Simulation summary

formula	space group	functional	formation energy [eV atom⁻¹]	experiment
VO (vanadium monoxide)	Pbcm	DFT (r2SCAN)	-2.22	VO (face-centred cubic, Fm-3m): formation enthalpy = -431.8 kJ/mol, or -2.238 eV/atom (298 K)
potassium nickel molybdenum oxide (K$_8$Ni$_2$Mo$_3$O$_{16}$)	P1	r2SCAN+U	-1.90	-
cesium cobalt oxide (Cs$_2$CoO$_3$)	I2$_1$2$_1$2$_1$	r2SCAN+U	-1.23	-
potassium dysprosium sulfide (KDyS$_2$)	R$\bar{3}$m	r2SCAN+rVV10	-2.21	-
bismuth indium sulfide (BiInS$_3$)	Pnma	DFT (r2SCAN)	-0.60	-
Ho$_3$NSe$_3$	C2/c	DFT (r2SCAN)	-2.16	-
NiAs-type cobalt monoantimonide	P6$_3$/mmc	DFT (PBE)	-0.14	formation enthalpy = -41.8 kJ/mol (hexagonal, 298 K)
BaBi$_2$O$_4$Cl	P4/mmm	r2SCAN+rVV10	-1.67	-
uranium hafnium nitride (U$_4$HfN$_5$)	I4/mmm	DFT (r2SCAN)	-1.56	-
potassium lithium niobium oxide (KLi$_2$NbO$_4$)	Ama2	DFT (r2SCAN)	-2.49	-
quartz-type boron phosphate	-	DFT (PBE)	-2.24	-
Sr2CoMoO6	Fm-3m	r2SCAN+U	-2.49	Sr2CoMoO6 (I4/m): formation enthalpy = -2423 kJ/mol, or -2.511 eV/atom (powder, 298.15 K, drop solution calorimetry)
LaAl2	I41/amd	DFT (r2SCAN)	-0.50	LaAl2 (Fd-3m): formation enthalpy = -150.62 kJ/mol (298 K)
CoMnI4	P2221	r2SCAN+U	-0.58	-
LuBi$_2$O$_4$I	P4/mmm	DFT (PBE)	-1.87	-
K$_2$TeSe	P3m1	r2SCAN+rVV10	-1.04	-
KAg3Te2	C2/m	HSEsol	-0.47	-
Fe4RuRh3	Im-3m	DFT (r2SCAN)	-0.18	-
lithium tantalum sulfide (Li$_3$TaS$_4$)	P2/c	DFT (r2SCAN)	-1.39	-
OsB (osmium monoboride)	P6$_3$/mmc	DFT (r2SCAN)	0.09	-
K$_2$H$_2$F$_3$(HF$_2$)	C2	DFT (r2SCAN)	-2.28	-
Ag2AuSbTe3	Cc	r2SCAN+rVV10	-0.05	-
gold osmium oxide (AuOs$_3$O$_9$)	P6/mmm	DFT (r2SCAN)	-0.85	-
KLiZnS2	I-4m2	r2SCAN+rVV10	-1.32	-